First-principles data

## tungsten molybdenum oxide WMoO₆ in #99
PW91 results
cell volume per atom: 14.4 Å3/atom

## strontium manganese iron oxide Sr₂MnFeO₆ in #123
PET-OMat-S (machine-learned potential) results
cell volume per atom: 11.8 Å3/atom

## chromium sulfide CrS₂ in #166
DFT-LDA results
remark: doubtful
cell volume per atom: 16.4 Å3/atom

## Sr₂H₂ClBr in #99, +1.6% uniaxial strain along [100]
GGA-PBEsol results
cell volume per atom: 20.1 Å3/atom

## Zn-Ag-Sn compound ZnAg₂Sn in #225
SevenNet-l3i5 (machine-learned potential) results
cell volume per atom: 19.5 Å3/atom

## W₂S₃Se in #156
PBE+D3(BJ) results
cell volume per atom: 18.0 Å3/atom

## SiGe in #8, -0.8% uniaxial strain along [010]
SevenNet-0 (machine-learned potential) results
cell volume per atom: 21.8 Å3/atom

## Pb₅S₂SeTe₂ in #160
DFT-LDA results
cell volume per atom: 29.1 Å3/atom

## niobium germanide NbGe₂ in #139
GGA-PBE results
cell volume per atom: 16.5 Å3/atom

## magnesium zinc tungsten oxide MgZnW₂O₈ in #3, +1% uniaxial strain along [001]
GGA-PBEsol results
cell volume per atom: 11.0 Å3/atom

## o-HfO₂ in #29, +3% biaxial strain in the (001) plane
PET-OMat-S (machine-learned potential) results
cell volume per atom: 11.8 Å3/atom
expt.: unstrained HfO2 (P21/c): volume = 11.53 Å³/atom (diffraction)

## trigonal GeSb₄Te₇
r2SCAN+rVV10 results
cell volume per atom: 31.7 Å3/atom